| formula | system | experiment | method | calculated band gap [eV] |
|---|---|---|---|---|
| vacancy-ordered double perovskite rubidium hexachlorostannate | +2% uniaxial strain along [001], other dimensions held | unstrained Rb2SnCl6 (Fm-3m): optical gap = 4.42 eV (powder, diffuse reflectance) | GW (G0W0@HSE06) | 5.67 |